DFT-PBE predicts that YB4 [P4/mbm] has a mean atomic volume of 10.1 Å3/atom. Measurements on it find a volume of 10.16 Å³/atom (diffraction). MS2 predicts that H4B2O4 [No. 14] has an enthalpy of formation of -1.36 eV/atom. In the lab, H4B2O4 (phase not stated) shows a formation enthalpy of -1410 kJ/mol (single crystal, 298.15 K, solution reaction calorimetry). r2SCAN+rVV10 gives TaCl5 [No. 12] a mean atomic volume of 26.1 Å3/atom. In experiments on it, the volume is 26.38 Å³/atom (193 K, diffraction). RPBE gives hexagonal Fe2P an effective isotropic shear modulus μ of 93.8 GPa, a Young's modulus (isotropic average) of 244 GPa, an isotropic Poisson's ratio of 0.303, a stiffness matrix element C11 of 334 GPa, a stiffness matrix element C12 of 142 GPa and a stiffness matrix element C13 of 153 GPa. rVV10 predicts that monoclinic NaSbS2 [No. 15] has an enthalpy of formation of -0.75 eV/atom. B3LYP predicts that beta-Nb3Br8 (remark: it relaxed far from the starting structure) has an enthalpy of formation of -1.12 eV/atom. DFT-r2SCAN gives Tl2Hg3Te4 [C2/c] a unit-cell edge length a of 13.016 angstrom, a lattice parameter b of 7.446 angstrom, a c lattice constant of 14.194 angstrom and a lattice angle β of 117.37 degrees. rev-vdW-DF2 predicts that orthorhombic YFeO3 [Pnma] has an enthalpy of formation of -2.62 eV/atom.